Simulation summary

| formula | symmetry | case | measured | method | formation energy [eV atom⁻¹] |
|---|---|---|---|---|---|
| LaBi7In8O24 | P1, no. 1 | - | - | r2SCANh | -1.67 |
| Ag2ZnSnS4 | I-4, no. 82 | - | - | r²SCAN | -0.50 |
| Sc4AuGa3 | Pm, no. 6 | - | - | r2SCAN+rVV10 | -0.71 |
| Sc2AlTe | Cmcm, no. 63 | - | - | r²SCAN | -0.88 |
| L12 ScPt3 | - | - | formation enthalpy = -380 kJ/mol | r²SCAN | -1.12 |
| Sn4(CO3)Br6·H2O | P2_1/m, no. 11 | - | - | r2SCAN+rVV10 | -1.04 |
| Cu3Pd13S7 | R3m | - | - | r²SCAN | -0.33 |
| ZrTiC2 | C2/m | no spin | - | r²SCAN | -0.91 |
| FeAlSi2 | Cmcm, no. 63 | - | - | GGA-PBEsol | -0.41 |
| Hg4SiSe6 | Cc, no. 9 | - | - | r2SCAN+rVV10 | -0.32 |
| GeAs2Se4 | R-3m | - | - | HSE06+D3 | -0.13 |
| Li2TeCl6 | P-31m, no. 162 | - | - | r2SCAN+rVV10 | -1.38 |
| Nb3GeN | Cmcm | - | - | r²SCAN | -0.84 |
| LiSr8Cu15O16 | C2/m, no. 12 | - | - | HSE | -1.49 |
| BaCuSn3 | Cmmm, no. 65 | - | - | r²SCAN | -0.39 |
| Li2ZnF4 | P4_122, no. 91 | - | - | r²SCAN | -2.92 |
| Y36Ir12CO11 | P2/m | no spin | - | r²SCAN | -1.59 |
| Sr2Mg16In | R3m, no. 160 | - | - | r²SCAN | -0.08 |
| Mg4VO5 | I4/m, no. 87 | - | - | r2SCAN+U+rVV10 | -2.86 |
| Hf3SiO8 | I-42m, no. 121 | - | - | r2SCAN+rVV10 | -3.64 |
| Sr3SbBO3 | P63/mmc | - | - | r2SCAN+rVV10 | -2.62 |
| MgZrN2 | R-3m | - | - | r²SCAN | -1.60 |
| monoclinic Cu2GeS3 | Cc | - | formation enthalpy = -213.7 kJ/mol (298 K, EMF with Cu4RbCl3I2 solid electrolyte) | r2SCAN+rVV10 | -0.41 |
| PbSnTeSe | R3m | - | - | HSEsol | -0.42 |